First-principles data

Formula, Symmetry, System, Method, Volume [Å³/atom], measured
Ti4InAlN2, P-6m2, -1.2% (11-20) biaxial strain, PET-OMAD-S (machine-learned potential), 13.2, -
β-quartz GeO2, -, -, PBE+D3(BJ), 16.6, GeO2 (P42/mnm): volume = 9.26 Å³/atom (diffraction)
Cu, Fm-3m, -, SevenNet-0 (machine-learned potential), 11.8, volume = 11.50 Å³/atom (diffraction)
AlBN2, R3m, pressurized to 2.5 GPa, rev-vdW-DF2, 8.2, -
Ge4SSe3, Pm, -, rVV10, 24.4, -
AlSb, F-43m, -, PBEsol, 29.2, volume = 28.86 Å³/atom (diffraction)
Cs2SiS4, C2/m, -, PBEsol, 30.8, -
Lu3Sc2N5, R-3m, -, PBE, 12.7, -